Relaxed structures from a DFT study of interstitial Al in As2Se3 (C2/m)

They can include metastable forms and reference structures, such as a clean host or a free molecule. Learned potentials proposed many of the starting structures, and made any amorphous part.

A periodic cell (1 Al, 20 As and 30 Se atoms, charge -1), relaxed in DD-RSH-CAM:
51
Lattice="-0.8078 0 9.4708 6.8407 -9.333 0.0162 6.8407 9.333 0.0162" pbc="T T T"
Se 4.902 -5.535 0.185
Se 4.842 -1.873 0.18
Se 11.84 0.123 0.297
Se 4.899 1.811 0.278
Se 4.929 5.596 0.279
As 9.557 0.188 1.172
As 9.495 -3.575 1.382
As 2.612 -2.069 1.448
As 9.468 3.884 1.38
As 2.656 1.693 1.457
Se 7.057 0.017 2.706
Se 7.137 -7.499 2.816
Se 7.087 -3.694 2.771
Se 3.582 -3.774 2.937
Se 10.22 1.819 2.94
Se 7.045 3.746 2.868
Se 10.276 -1.866 3.049
Se 7.079 7.415 2.966
Se 3.469 -0.003 3.117
Se 3.458 3.768 3.119
As 8.058 -1.804 4.005
As 8.126 -5.589 4.088
As 8.084 1.857 4.119
As 1.313 -0.031 4.257
As 7.837 5.548 4.378
As 4.992 -6.358 5.211
As 11.934 0.506 5.346
As 5.491 5.486 5.341
As 4.792 -1.684 5.388
As 4.894 1.875 5.392
Se 9.609 3.548 5.987
Se 2.503 -1.806 6.107
Se 9.727 -0.016 6.096
Se 2.606 1.932 6.14
Se 9.423 -3.658 6.276
Se 5.477 -3.687 6.573
Se 5.742 0.056 6.808
Se 5.987 3.565 6.774
Se 5.878 7.192 6.943
Se 6.042 -7.488 7.093
Al 7.543 -3.576 7.686
As 10.4 -1.939 7.881
As 10.15 1.855 8.084
As 3.182 -3.719 8.212
As 3.121 0.049 8.173
As 3.308 3.765 8.21
Se 7.79 -5.563 9.018
Se 7.859 1.823 8.961
Se 0.896 0.073 9.205
Se 7.683 5.612 9.243
Se 7.588 -1.86 9.254

A periodic cell (20 As and 30 Se atoms), relaxed in HSE06 with forces of up to 0.14 eV/Å left:
50
Lattice="-0.8078 0 9.4708 6.8407 -9.333 0.0162 6.8407 9.333 0.0162" pbc="T T T"
Se 5.012 -5.582 0.277
Se 4.994 -1.876 0.273
Se 11.868 0.002 0.305
Se 5.007 1.834 0.284
Se 5.033 5.576 0.308
As 9.59 -3.753 1.322
As 2.705 -1.872 1.303
As 9.582 -0.012 1.3
As 2.721 1.859 1.31
As 9.567 3.732 1.335
Se 7.115 -7.47 2.74
Se 7.104 -3.744 2.714
Se 7.121 -0.017 2.715
Se 7.129 3.711 2.736
Se 7.128 7.461 2.764
Se 3.458 -3.744 3.184
Se 10.296 -1.886 3.198
Se 3.483 -0.002 3.185
Se 10.319 1.842 3.212
Se 3.467 3.734 3.178
As 8.078 -5.608 4.056
As 8.068 -1.884 4.054
As 1.271 -0.004 4.078
As 8.091 1.846 4.068
As 8.094 5.587 4.093
As 4.803 -5.607 5.399
As 4.806 -1.877 5.407
As 11.686 -0.019 5.433
As 4.841 1.859 5.422
As 4.874 5.587 5.431
Se 2.577 -1.868 6.236
Se 9.48 -3.741 6.309
Se 9.468 -0.025 6.314
Se 2.612 1.875 6.268
Se 9.426 3.702 6.285
Se 5.802 -7.466 6.721
Se 5.832 7.467 6.742
Se 5.761 -3.743 6.754
Se 5.774 -0.016 6.757
Se 5.827 3.716 6.764
As 3.336 -3.757 8.177
As 10.204 -1.882 8.176
As 3.325 -0.004 8.172
As 10.181 1.844 8.175
As 3.355 3.729 8.167
Se 7.915 -5.61 9.185
Se 7.929 -1.871 9.175
Se 1.039 -0.012 9.196
Se 7.91 1.852 9.189
Se 7.878 5.579 9.226
